{"compound": "AlTi4N3", "space_group": "P63/mmc, hexagonal", "experimental value": "highest zone-centre phonon = 592 cm⁻¹ (300 K, Raman scattering)", "method": "GFN1-xTB (tight binding)", "remark": "without LO-TO splitting", "highest Γ-point phonon frequency [cm⁻¹]": 479}
{"compound": "Sr3Ru2O7", "space_group": "I4/mmm", "method": "DFT (PBEsol)", "magnetic moment [μ_B/atom]": 0.29}
{"compound": "TaTiGeSi3", "space_group": "C222, orthorhombic", "system": "(010) in-plane biaxial strain of -4.5%", "method": "PET-OMat-S (machine-learned potential)", "volume [Å³/atom]": 14.0}
{"compound": "carobbiite (potassium fluoride)", "system": "2.5 GPa", "experimental value": "KF (Fm-3m) at ambient pressure: band gap = 10.9 eV", "method": "DFT (PBE)", "theoretical electronic band gap [eV]": 6.59}